Computed values

At the MACE-MPA-0 (machine-learned potential) level, Li3NbO8 (space group I-42m) shows a compression modulus of 58 GPa.

At the SevenNet-0 (machine-learned potential) level, ScAl2N3 (space group Cm) shows a mean atomic volume of 11.9 Å³ per atom.

At the SCAN level, SrMg₂As₂ (space group No. 164) shows a mean atomic volume of 25.0 Å³ per atom.

According to SevenNet-l3i5 (machine-learned potential), alpha-vanadium pentoxide (space group No. 59) (under an applied pressure of 5 GPa) has a mean atomic volume of 12.2 Å³ per atom. As measured, V2O5 (Pmmn) at ambient pressure has a volume of 12.80 Å³/atom (292 K, diffraction).

According to SevenNet-0 (machine-learned potential), Ga₂AlNP₂ (space group No. 44) (under an applied pressure of 20 GPa) has a mean atomic volume of 14.5 Å³ per atom.

At the PBE level, CuPt₇ (space group No. 225) (remark: doubtful) shows a density of electronic states g(E) within roughly 0.2 eV on either side of the Fermi level of 1.180 states/eV per atom.

At the PBEsol+U level, CsCl-type GdAg (space group Pm-3m) (remark: without LO-TO splitting) shows a highest Γ-point phonon frequency of 110 cm-1.

At the PBEsol level, RuCrCN (space group No. 186) shows a mean atomic volume of 8.9 Å³ per atom.

At the GFN1-xTB (tight binding) level, ordered Ge₀.₈₇₅Si₀.₁₂₅ (space group No. 156) (uniaxial strain ∥ [112̄0]: -1.5%) shows an E(ε) − E(0) of 1.531 meV per atom and a uniaxial stress σ (positive in tension) of -1.407 GPa.

At the PBEsol level, CsFe₂SiAs (space group No. 107) ((001)-plane biaxial strain: +1.5%) shows an a-axis length of 3.723 Å, a c lattice constant of 15.19 Å, a ρ_calc of 5.482 g cm⁻³, an average distance from each atom to its closest neighbor of 2.540 Å, a shortest Cs nearest-neighbour distance of 3.567 Å and a d_max from Cs to its first coordination shell of 3.723 Å.

According to r²SCAN, NbTiSe3Te (space group P3m1) (+1.5% biaxial strain in the (0001) plane) (remark: doubtful: the average over energy may be far from the value at the Fermi level itself, and can even change the other way) has a density of electronic states g(E) within roughly 0.2 eV on either side of the Fermi level of 0.880 states/eV per atom.

According to vdW-DF-C09, NbPBr (space group No. 187) (with the lattice vectors of NbPCl) has a density of electronic states g(E) within roughly 0.2 eV on either side of the Fermi level of 0.376 states/eV per atom.

According to PBEsol, In₂BSbAs₂ (space group No. 44) ((001) biaxial strain, ε_∥ = -2.25%, ε_⊥ = 0) has a computed E_g^dir of 0.257 eV.

At the GFN1-xTB (tight binding) level, Si₃C₅ (space group No. 215) ((001)-plane biaxial strain: -0.75%) (remark: without LO-TO splitting) shows a highest Γ-point phonon frequency of 838 cm-1.

According to rev-vdW-DF2, CdSiAsCl (space group No. 156) has a mean atomic volume of 25.6 Å³ per atom.

At the MACE-MPA-0 (machine-learned potential) level, CoAu₂AgSn₄ (space group No. 10) (uniaxial strain ∥ [010]: +0.5%) shows a mean atomic volume of 22.0 Å³ per atom.

According to PET-OMat-S (machine-learned potential), ordered CsBa₁.₅Sr₁.₅ (space group No. 160) (uniaxial strain ∥ [0001]: -1%) has a mean atomic volume of 66.7 Å³ per atom.

According to TPSS, CoCu₃Al₃ (space group No. 44) ((100)-plane biaxial strain: +2.25%) has a density of electronic states g(E) within roughly 0.2 eV on either side of the Fermi level of 0.375 states/eV per atom.

According to PBEsol+D3(BJ), InGaAlP3 (space group P3m1) (on the lattice of InGaAlAs3) has a computed energy gap of 0.58 eV.

According to LDA, silicon carbide (space group No. 156) has a density of electronic states g(E) within roughly 0.2 eV on either side of the Fermi level of 0.273 states/eV per atom.

According to PBEsol, SiC₃O₈ (space group No. 5) has an average distance from the C site to its 4 nearest neighbors of 1.397 Å.

At the r²SCAN level, Ga₃AlN₂P₂ (space group No. 8) (uniaxial strain ∥ [010]: -1.6%) shows a density of electronic states g(E) within roughly 0.2 eV on either side of the Fermi level of 0.026 states/eV per atom, an E(ε) − E(0) of 2.630 meV per atom and a uniaxial stress σ (positive in tension) of -3.407 GPa.

At the PBE+U level, Li₂TaNbO₆ (space group No. 148) shows a computed energy gap of 2.72 eV.

According to MACE-MPA-0 (machine-learned potential), GaIn3O6 (space group R3) has a mean atomic volume of 12.3 Å³ per atom.

According to rSCAN, TaWCr₂P₄ (space group No. 38) (under an applied pressure of 3 GPa) has a density of electronic states g(E) within roughly 0.2 eV on either side of the Fermi level of 0.382 states/eV per atom.

According to PET-OMat-S (machine-learned potential), MnFe₇ (space group No. 10) ((001)-plane biaxial strain: +1%) has an E(ε) − E(0) of 2.014 meV per atom and an average of the two in-plane principal stresses (tension taken as positive) of 2.817 GPa.

At the rVV10 level, GeSc4Te7 (space group P-3m1) shows an elastic modulus C13 of 17.16 GPa, an elastic modulus C33 of 49.45 GPa, an elastic modulus C44 of 13.94 GPa and a Hill-averaged Poisson ratio of 0.258.

At the PBE level, Mn₆GaBi (space group No. 187) shows a magnetic moment per atom of 1.37 Bohr magnetons per atom.

According to LDA, L12 TiZn₃ (uniaxial strain ∥ [110]: +2%, transverse dimensions constant) has a density of electronic states g(E) within roughly 0.2 eV on either side of the Fermi level of 0.770 states/eV per atom, a mean carrier speed at the Fermi energy of 3.520 10⁵ m/s, an E(ε) − E(0) of 3.327 meV per atom and a uniaxial stress σ (positive in tension) of 4.051 GPa.

According to MACE-MPA-0 (machine-learned potential), TiNbSi₂ (space group No. 225) has a mean atomic volume of 16.1 Å³ per atom.

At the r²SCAN level, NaAlSi (space group No. 129) ((110)-plane biaxial strain: +1%) (remark: without LO-TO splitting) shows a highest Γ-point phonon frequency of 410 cm-1.

According to PBE, Zn4SSe2Te (space group P3m1) (+2.4% biaxial strain in the (0001) plane) has a computed energy gap of 0.35 eV.